tetragonal La-Fe-Ni-Ga compound LaFeNi₈Ga₄ (I4/mcm, no. 140); r²SCAN; volume: 13.4 Å³/atom
trigonal copper iodide (CuI) (P3m1, no. 156); r²SCAN+D3; volume: 26.1 Å³/atom; vs lab value: CuI (F-43m): volume 27.74 Å³/atom (diffraction)
BaSr2SnSe4 (Cm); r²SCAN; volume: 32.5 Å³/atom
monoclinic barium bismuth fluoride (BaBiF₆) (C2, no. 5); r²SCAN+rVV10; volume: 14.5 Å³/atom